When Ga4P2SbAs (space group Cm) (+1.2% biaxial strain parallel to (001)) is calculated with PBEsol, the atomic volume is 23.0 Å3/atom. We ran PBEsol on LiMn3Fe2O8 (space group R3m) (external pressure of 3 GPa) and found that its atomic volume is 9.3 Å3/atom. We ran r2SCAN+D3(BJ) on InGa3Se4 (space group Cm) (-0.8% biaxial strain parallel to (100)) and found that its atomic volume is 25.5 Å3/atom. We ran PET-MAD-S 1.6+D3(BJ) (machine-learned potential) on PbMg3S4 (space group R3m) (external pressure of 6 GPa) and found that its atomic volume is 22.6 Å3/atom. We ran PBEsol on Pb3C2Ge (space group P3m1) (at 1 GPa) and found that its atomic volume is 21.5 Å3/atom. When antiperovskite Co3ZnN is calculated with PBE, the atomic volume is 10.5 Å3/atom. When B20 ruthenium monosilicide is calculated with PET-OMAD-S (machine-learned potential), the atomic volume is 12.9 Å3/atom. We ran PBE on Sc2YAl3O9 (space group Cmmm) (at 4 GPa) and found that its atomic volume is 9.8 Å3/atom. We ran MACE-MPA-0 (machine-learned potential) on TiTaSiGe (space group Pmmm) (+1% biaxial strain in the (001) plane) and found that its atomic volume is 16.1 Å3/atom. Experiment gives RbNbO3 (Amm2) a volume of 13.63 Å³/atom (300 K, diffraction). We ran PET-OMat-S (machine-learned potential) on perovskite-type rubidium niobate (space group Amm2) and found that its atomic volume is 14.7 Å3/atom. We ran PBE on cubic perovskite calcium hafnate and found that its atomic volume is 14.0 Å3/atom. We ran PBEsol on In2CuSn (space group C2/m) (external pressure of 2 GPa) and found that its atomic volume is 21.1 Å3/atom. When TiVGa5 (space group Pmc21) (+1% biaxial strain in the (010) plane) is calculated with PBE, the atomic volume is 16.4 Å3/atom. We ran r2SCAN on GeSb2S2Te2 (space group Cm) and found that its atomic volume is 30.7 Å3/atom. We ran r2SCAN on antiperovskite Co3ZnC (remark: doubtful) and found that its atomic volume is 10.7 Å3/atom. When Pb3Cd3S2Se4 (space group P4mm) (+0.8% biaxial strain parallel to (110)) is calculated with PET-OMat-S (machine-learned potential), the atomic volume is 26.5 Å3/atom. We ran EAM (force field) on Co2PtAl (space group Pmmm) (-1.6% biaxial strain parallel to (100)) and found that its atomic volume is 13.0 Å3/atom. When CdSbSe3 (space group C2/m) is calculated with optB88-vdW, the atomic volume is 28.8 Å3/atom. We ran LDA on Ge2SiC (space group P-6m2) and found that its atomic volume is 18.6 Å3/atom. We ran EAM (force field) on Zr2PtNi (space group P4/mmm) (remark: doubtful: it relaxed to a cell whose proportions differ from the given one's by over 8%) and found that its atomic volume is 17.7 Å3/atom. We ran r2SCAN+D3(BJ) on Sn5ZnO6 (space group Pmm2) and found that its atomic volume is 17.1 Å3/atom. When YGe2SbTe5 (space group P3m1) (uniaxial [0001] strain of +0.8%) is calculated with rev-vdW-DF2, the atomic volume is 30.4 Å3/atom. When LaYCr2O6 (space group P4/mmm) is calculated with SevenNet-0 (machine-learned potential) (remark: not the ground state), the atomic volume is 11.8 Å3/atom. When Zr18FeCo4Si4 (space group Pm) is calculated with PBE, the atomic volume is 19.1 Å3/atom. When Zr2VRe3 (space group P63/mmc) is calculated with PBE, the atomic volume is 17.3 Å3/atom. We ran SevenNet-l3i5 (machine-learned potential) on SnSi4C5 (space group P3m1) and found that its atomic volume is 11.6 Å3/atom. When Na2Bi2SO3 (space group Imm2) is calculated with PBE, the atomic volume is 20.7 Å3/atom. When W2Mo2S3Se5 (space group P3m1) is calculated with GFN1-xTB (tight binding), the atomic volume is 18.6 Å3/atom. We ran PBE on MnSnN2 (space group C2/m) and found that its atomic volume is 11.9 Å3/atom. We ran PBE+D3(BJ) on TiSnS3Se (space group P3m1) and found that its atomic volume is 21.0 Å3/atom. We ran PBE on Hf3Zr2N5 (space group R-3m) (+3% uniaxial strain along [010]) and found that its atomic volume is 12.0 Å3/atom. We ran PBE on MoGeO4 (space group Cmmm) and found that its atomic volume is 10.6 Å3/atom.